Computed values

Compound, Symmetry, Case, Method, Remark, Calculated E_gap [eV], measured
AuIn2BiSe2, "I-4m2, no. 119", -, GGA-PBEsol, -, 0.00, -
PbHg3Te4, "Amm2, no. 38", Imm2 order, HSE06 hybrid DFT, doubtful: a label or description may not fit the structure that was computed, 0.00, -
Co2Pt7, "P-31m, no. 162", -, HISS, -, 0.00, -
Cr2HgN, "Pmmn, no. 59", -, OFR2, -, 0.00, -
NbOBrI2, "C2/m, no. 12", -, mBEEF, -, 0.97, -
Tl2CdPbS4, "I-42m, no. 121", -, HSE06 hybrid DFT, -, 1.29, -
InPbSb, R3m, -, HSE06 hybrid DFT, -, 0.00, -
COS, "R3m, no. 160", -, DD-RSH-CAM, -, 8.32, -
Zr3TiBi4, "P3m1, no. 156", -, GGA-PBEsol, -, 0.00, -
TiSe3, "Cmcm, no. 63", -1.2% biaxial strain in the (010) plane, GFN1-xTB (tight binding), -, 0.00, -
KBrCl6, "C2/m, no. 12", +4.5% shear strain between [100] and [010], HSE06 hybrid DFT, "doubtful: the step to a band edge, which was taken from another method's bands, may not hold here", 3.11, -
TaNb5P6, "Amm2, no. 38", -2% biaxial strain in the (100) plane, r2SCAN meta-GGA, -, 0.00, -
C16H12N2O8PtS4, "P-1, no. 2", at 2 GPa, TM, -, 1.01, -
Na2IrF6, P-31m, at 5 GPa, r2SCAN meta-GGA, -, 0.41, -
LaIr2Zn2, "I4/mmm, no. 139", -, PBEsol+SOC, -, 0.00, -
KH3NBr, "P2_1, no. 4", -, HSE06 hybrid DFT, -, 5.40, -
Ba2BiTaO6, C2/m, -, GLLB-SC, -, 4.31, "Ba2BiTaO6 (R-3): band gap = 3.2 eV (film, 40 nm, optical absorption)"
ZrTiVTe6, "Cm, no. 8", -, HSE06+D3(BJ), not the ground state, 0.00, -
K2TaBr6, "Fm-3m, no. 225", -, HSE06 hybrid DFT, -, 0.00, -
Ag8Sn3, "C2/m, no. 12", -, HSE06 hybrid DFT, -, 0.00, -
Zn2PbSe4, "I-42m, no. 121", on the lattice of Zn2SnSe4, MS1, -, 0.49, -
Li2BaNb2O7, I4/mmm, -, evGW0@PBEsol, -, 3.35, -
TaSn2S6, "C2/m, no. 12", -, HSE06+D3(BJ), -, 0.00, -
La2GeBr2, "P-3m1, no. 164", -, r2SCAN+D3(BJ), -, 0.59, -
Zr3AlN, "Cmcm, no. 63", +0.8% biaxial strain in the (010) plane, r2SCAN+D3(BJ)-ATM, -, 0.00, -
CaF2, Fm-3m, -1.5% biaxial strain in the (110) plane, DFT-LDA, -, 6.93, "unstrained CaF2 (fluorite, Fm-3m): band gap = 12.2 eV (low temperature)"
Sc2ZnGeO5, "P3m1, no. 156", -, HSE06 hybrid DFT, -, 2.82, -
PdCo3GeSi3, "R3, no. 146", at 20 GPa, WC, -, 0.00, -
Sc2CI2, R-3m, started as C2/m, r2SCAN meta-GGA, -, 0.38, -
C49 HfGe2, -, +1% uniaxial strain along [001], GGA-PBEsol, -, 0.00, "unstrained HfGe2 (Cmcm): band gap = 0 eV (a metal, no gap)"
SrCaSb4O8, "Cm, no. 8", -, HSE06+D3(BJ), -, 3.77, -
Na3Mn2BiO6, "C2, no. 5", -, WC, -, 0.98, -